As measured, Al1 Ga2 N3 (alloy, P63mc) has a band gap of 4.09 eV (film, photoluminescence peak). We ran HSE06 on trigonal Al1 Ga2 N3 (P31m, trigonal) and found that its calculated maximum bandgap in the neighbourhood of the Fermi energy is 3.959 eV and its calculated ε(lowest unoccupied) − ε(highest occupied) is 3.959 eV. When a neutral O vacancy (site 5 of 6) in Mg2CuTeO6 (P1) (30-atom cell) is calculated with GGA-PBEsol, the calculated maximum bandgap in the neighbourhood of the Fermi energy is 0.887 eV and the calculated ε(lowest unoccupied) − ε(highest occupied) is 0.190 eV. When a neutral Rb antisite on the K site in Rb<sub>2</sub>KAg<sub>3</sub>Sb<sub>2</sub> (R-3m) (32 atoms/cell) is calculated with r2SCANh, the calculated maximum bandgap in the neighbourhood of the Fermi energy is 1.933 eV and the calculated ε(lowest unoccupied) − ε(highest occupied) is 1.933 eV. In the lab, undoped Ag2 In2 Se6 Si1 (Cc) shows a band gap of 1.76 eV (100 K, optical absorption edge). We ran DD-r2SCANH on a neutral v_Se center (site 4 of 6) in monoclinic Ag2 In2 Se6 Si1 (Cc, monoclinic) (44 atoms per supercell) and found that its calculated maximum bandgap in the neighbourhood of the Fermi energy is 1.976 eV and its calculated ε(lowest unoccupied) − ε(highest occupied) is 1.976 eV. We ran HSE06 on a neutral Al_As center (site 6 of 8) in rhombohedral ordered Ga0.625Al0.375As (R3m, rhombohedral) (48 atoms per supercell) and found that its calculated maximum bandgap in the neighbourhood of the Fermi energy is 0.511 eV and its calculated ε(lowest unoccupied) − ε(highest occupied) is 0.000 eV. When an atomically thin sheet of Re1 S6 Ta1 W1 is calculated with r²SCAN, the calculated maximum bandgap in the neighbourhood of the Fermi energy is 1.319 eV and the calculated ε(lowest unoccupied) − ε(highest occupied) is 1.319 eV. When a neutral v_Zn center (site 3 of 5) in trigonal Hg1 Mg2 S8 Zn5 (P3m1, trigonal) (64 atoms per supercell) is calculated with DD-RSH-CAM (remark: doubtful), the calculated maximum bandgap in the neighbourhood of the Fermi energy is 2.209 eV and the total spin magnetic moment of the cell is 2 μ_B. We ran r²SCAN on Cd substituting for Ag in KAgF6 (R-3m) (1 in 4) and found that its calculated maximum bandgap in the neighbourhood of the Fermi energy is 0.805 eV and its calculated ε(lowest unoccupied) − ε(highest occupied) is 0.000 eV.